Computed values

| Compound | Space group | Case | Theory | Remark | Result | experiment |
|---|---|---|---|---|---|---|
| RbNaMgO2 | C2/c | biaxial ε_∥ = -1.5%, (001) plane | r2SCAN+D3(BJ) | - | V/N 15 Å³/atom | - |
| thortveitite (Sc2Si2O7) | C2/m | - | PET-MAD-S 1.6 (machine-learned potential) | - | orientation-averaged phonon thermal conductivity at room temperature 9.710 W m⁻¹ K⁻¹; directionally averaged lattice thermal conductivity at room temperature without isotope scattering 9.724 W m⁻¹ K⁻¹ | thermal conductivity = 9.3 W/(m K) (polycrystal, 295 K, steady-state thermoreflectance) |
| RbCd4P2As | R-3m | biaxial ε_∥ = +1.5%, (0001) plane | PBEsol+D3(BJ) | - | elastic strain energy 3.917 meV atom⁻¹; average of the two in-plane principal stresses (tension taken as positive) 1.677 GPa | - |
| MgHf2Sn | P4/mmm | - | DFT-PBEsol | - | direction-averaged ρλ 10.72 10⁻¹⁶ Ω m²; (ρλ)_ab 9.996 10⁻¹⁶ Ω m²; ρ_0λ along c 12.52 10⁻¹⁶ Ω m²; isotropic Poisson ratio (VRH) 0.272; speed of sound (longitudinal, polycrystalline) 4.093 km s⁻¹; aggregate shear-wave velocity V_S 2.292 km s⁻¹ | - |
| In3Al2P2As3 | R3m | +1% biaxial strain in the (0001) plane | DFT-r2SCAN | without LO-TO splitting | top zone-centre optical mode 432 cm⁻¹ | - |
| WAlSe3S | Amm2 | - | DFT-PBEsol | doubtful: the cell and its end members may not have kept one structure | alloy formation enthalpy from the Cmmm parent compounds WAlS4 and WAlSe4 -23.01 meV atom⁻¹ | - |
| Na2BeGeSeS3 | P1 | - | PET-MAD-S 1.6 (machine-learned potential) | - | V/N 22 Å³/atom | - |
| NiTe | R-3m | - | r2SCAN+rVV10 | - | lowest q = 0 optical phonon frequency ν_opt (minus sign if imaginary) 81.20 cm⁻¹ | - |